crystal & symmetry & case & expt. & functional & remark & result \\
\hline
Pd13Sn2 & P-1 & neutral Pd vacancy (site 3 of 7), 30-atom cell, Pd-rich & - & MACE-MPA-0 (machine-learned potential) & - & formation enthalpy 0.91 eV \\
As$_2$Au$_4$Ba & - & film, in (100) orientation,, slab thickness of about 12 Å, surface indexed in the ordered cell & - & BEEF-vdW & - & work function φ 3.91 eV \\
SSeTeZn$_3$ & Imm2 & (100) face, 6.1 Å slab & - & r2SCAN & - & calculated energy gap 1.96 eV \\
AlV$_{15}$ & Pm-3m & $\mathrm{Va_{V}}^{×}$ (site 1 of 4), 32-atom supercell, Al-rich conditions & - & PBEsol & - & formation enthalpy 2.49 eV \\
Sn2GeSi9 & Pmm2 & neutral Ge vacancy, 48-atom cell, from the pure elements & - & MS-PBEl & doubtful: it includes the strain energy of another functional's geometry & formation enthalpy 1.65 eV \\
CaCdCu$_4$O$_6$ & Pmm2 & - & - & SevenNet-0 (machine-learned potential) & - & atomic volume 12.6 Å^3/atom \\
CoSn$_2$Zr$_6$ & P-62m & $\mathrm{Vac_{Zr}}^{×}$ (14-fold site), 27 atoms/cell & - & r2SCAN & - & near-Fermi-level density of states (DOS, window half-width ≈ 0.4 eV) 0.956 states/eV per atom \\
Co$_2$IrW & Ama2 & - & - & HSE06 & - & near-Fermi-level density of states (DOS, window half-width ≈ 0.4 eV) 0.361 states/eV per atom; spin polarization near the Fermi level 20.26 %; largest local magnetic moment (spin contribution) 1.647 μ_B \\
AgIn$_2$SbTe$_2$ & Cmc2$_1$ & (110) face, 13.7 Å slab & - & LDA & - & ionization potential (IP) 4.71 eV \\
Se$_2$Zr & P6$_3$mc & nanosheet, 1L nanosheet & Se2Zr (P-3m1): electron affinity = 5.02 eV ((001) face, photoemission threshold minus known band gap) & TASK & - & E$_{vac}$ − E$_{CBM}$ 4.79 eV \\
Ta3TiRu2Rh2Co4Al4 & Fmm2 & - & - & r2SCAN & doubtful: it includes the strain energy of another functional's geometry & E$_f$ -0.67 eV atom⁻¹ \\
HfNbS$_8$Sn$_2$ & - & $\mathrm{Vac_{Sn}}^{×}$ (site 2 of 2) in a sheet, 36 atoms/cell & - & r2SCAN+D3(BJ)-ATM & - & near-Fermi-level density of states (DOS, window half-width ≈ 0.4 eV) 0.262 states/eV per atom \\